DFT results

tetragonal Co$_2$PtNi$_2$ (I4/mmm), (110)-oriented surface, 5.5 Å thick film
functional: PBEsol+DMFT
calculated energy gap: 0.00 eV

rhombohedral GeP (R$\bar{3}$m), two-dimensional structure, number of layers: 2
functional: HISS
calculated energy gap: 1.43 eV
observed: bulk GeP (C2/m): band gap 0.9 eV

rhombohedral ScInSe$_2$ (R3m), (11$\bar{2}$0)-oriented surface, 3.8 Å thick film
functional: HISS+SOC
calculated energy gap: 2.92 eV

Au3Cu3Ga (P63/m), (0001) surface, 11.2 Å film
functional: BLYP
calculated energy gap: 0.00 eV